Simulation summary

With PBEsol, we obtain for Cs1 F4 Rb1 (Cmmm, orthorhombic) a vt (polycrystal) of 1.760 km s⁻¹ and a Debye temperature from elastic constants of 216.2 K. With PBEsol, we obtain for Al1 Ir2 Sb1 Ta2(110) surface (I-42d, tetragonal) (d_slab = 10.7 Å) an E_vac − EF of 4.43 eV. With MS1, we obtain for the (010) surface of Pt2B (Fddd) (6.4 Å film) (remark: doubtful: it includes the strain energy of another functional's geometry) a surface energy per unit area of 1.70 J/m2. With HSE06, we obtain for As1 Bi2 S2(010) surface (C2/m, monoclinic) (d_slab = 4.0 Å) a nearest-neighbor distance averaged over all atoms of 2.525 Å, a geometric slab thickness excluding atomic radii of 2.448 Å and a shortest interatomic distance of 2.471 Å. Calculations on Ru2 Ti3(101) surface (P4/mmm, tetragonal) (d_slab = 11.9 Å) with PBEsol yield a surface energy per unit area of 2.94 J/m2. Calculations on Pd1 Pt1 Sn4 (P4/mmm, tetragonal) with r2SCAN-L yield an average volume per atom of 23.3 Å3/atom. Calculations on Ta incorporated on the Nb sublattice (15-fold site) in Al1 Nb5 Sn2 (C2/c, monoclinic) (1-in-20 replacement) with PBEsol (remark: doubtful: the k-mesh, or the interpolation on it, may be too coarse) yield a density of states within about 0.4 eV of the Fermi energy of 0.623 states/eV per atom. Calculations on Pd incorporated on the vanadium sublattice in scheelite-type yttrium orthovanadate (I41/a, tetragonal) (1-in-8 replacement) with PBEsol yield a substitution energy E_sub of 10.17 eV. Calculations on ScIn3Cr2O12 (Amm2) with PBEsol yield an average volume per atom of 12.1 Å3/atom. Calculations on Cr1 Ti2 Zn1 (P4/mmm, tetragonal) with HSE06 yield a density of states within about 0.4 eV of the Fermi energy of 0.628 states/eV per atom. With mBEEF, we obtain for Br5 Na3 Tl2 (C2/m, monoclinic) (remark: doubtful: it includes the strain energy of another functional's geometry) a formation energy per atom of -1.50 eV atom⁻¹. With vdW-DF2, we obtain for the (11-20) surface of BeCd2ZnS4 (R3m) (9.6 Å film) an IP of 6.30 eV. Calculations on platinum(311) surface (d_slab = 4.7 Å) with HSE12s yield a theoretical VBM–CBM gap of 0.00 eV. Measurements on bulk Pt (Fm-3m) find a band gap of 0 eV (a metal, no gap). Calculations on Mg1 Pb3 S4(11-20) surface (R-3m, rhombohedral) (d_slab = 10.1 Å) with r2SCAN yield an IP of 4.65 eV. With HSE06, we obtain for a neutral vacancy on the B sublattice in B1 Ca1 Cu1 N1 (P4/nmm, tetragonal) (32 atoms per supercell) a density of states within about 0.4 eV of the Fermi energy of 0.210 states/eV per atom. With PBEsol, we obtain for Ag incorporated on the Cu sublattice (site 2 of 2) in Co7 Cu3 (P-6m2, hexagonal) (16.7% Ag substitution) a density of states within about 0.4 eV of the Fermi energy of 0.989 states/eV per atom, an electron spin polarization in an energy window around EF of -56.42 %, a total spin magnetic moment of the cell of 22.08 Bohr magnetons and a largest atomic spin magnetic moment of 1.646 Bohr magnetons. With Stillinger-Weber (force field), we obtain for the (11-20) surface of Cd2HgS3 (P3m1) (8.3 Å film) a surface energy per unit area of 0.83 J/m2. Calculations on Ta substituting for W in ZrW4O12 (I4/mmm) (1 in 8) with vdW-DF2 yield a density of states within about 0.4 eV of the Fermi energy of 0.314 states/eV per atom. With MACE-MPA-0 (machine-learned potential), we obtain for Ge4 Y5 (C2/m, monoclinic) a GH of 48.47 GPa, a Hill Young's modulus EH of 118.0 GPa, a maximum zone-centre phonon frequency ω_max of the modelled cell of 186.7 cm^-1, an isotropic Poisson ratio (VRH) of 0.217, an isotropic aggregate VP of 4.874 km s⁻¹ and a vt (polycrystal) of 2.931 km s⁻¹. Calculations on I incorporated on the S sublattice (next to 4 Cd) in Cd3 S2 Te2 Zn1 (Pm, monoclinic) (1-in-8 replacement) with r2SCAN yield a substitution energy E_sub of 1.49 eV. With HISS, we obtain for a neutral vacancy on the F sublattice in F6 Ga1 Y1 (Fm-3m, cubic) (32 atoms per supercell) a theoretical widest gap in the density of states around EF of 5.717 eV, a theoretical energy gap between occupied and unoccupied states of 2.448 eV, a total spin magnetic moment of the cell of 1 Bohr magnetons and a largest atomic spin magnetic moment of 0.164 Bohr magnetons. With SG4, we obtain for Pd3 Se3 Te1 (Cm, monoclinic) (remark: doubtful: it includes the strain energy of another functional's geometry) a mixing energy relative to Pd3Te4 and Pd3Se4 in the C2/m structure of 10.99 meV per atom. Calculations on In3 Lu3 Se4 Te2 (P1, triclinic) with PBEsol (remark: doubtful: it relaxed to a cell whose proportions differ from the given one's by over 8%) yield a hole effective mass (harmonic mean over directions) of 0.357 mₑ and a mixing energy relative to LuInSe2 and LuInTe2 in the R3m structure of 5.226 meV per atom. Calculations on the (11-20) surface of Fe2PtNi (R-3m) (7.8 Å film) with r2SCAN yield an E_vac − EF of 4.46 eV.